Calculated properties

With r2SCAN+rVV10, we obtain for manganese aluminium boride MAB phase (+2% uniaxial strain along [100]) a magnetization M of 0.2 Bohr magnetons per atom.

Calculations on L12 FePt₃ (+1.5% uniaxial strain along [110]) with TPSS (remark: not the ground state) yield a magnetization M of 1.1 Bohr magnetons per atom. Experiment gives unstrained Fe0.25Pt0.75 (alloy, Fm-3m) a saturation moment per atom of 0.94 μB (4.2 K, magnetization).

Calculations on tetragonal LaMn₂Si₂ (I4/mmm, #139) with optB86b-vdW yield a magnetization M of 0.7 Bohr magnetons per atom. As measured, LaMn2Si2 (I4/mmm) has a saturation moment per atom of 0.616 μB (ThCr2Si2 type, powder, 4.2 K, at 20 kOe, Faraday method).

Calculations on cubic ordered Zr₀.₅Ti₀.₅Zn₂ (F-43m, #216) with r2SCAN meta-GGA yield a magnetization M of 0.4 Bohr magnetons per atom.

Calculations on monoclinic K₂GaCoO₄ (Pm, #6) with r2SCAN+rVV10 yield a magnetization M of 0.0 Bohr magnetons per atom.

Calculations on wolframite-type NiMoO4 (P2/c) (+2% biaxial strain in the (010) plane, other dimensions held) with r2SCAN meta-GGA (remark: not the ground state) yield a magnetization M of 0.3 Bohr magnetons per atom.

With DFT (PBEsol), we obtain for orthorhombic VFe₅ (Cmmm, #65) a magnetization M of 0.5 Bohr magnetons per atom.

With DFT-LDA, we obtain for NaCeS2 (R-3m) (on the lattice of NaCeSe2) a magnetization M of 0.2 Bohr magnetons per atom.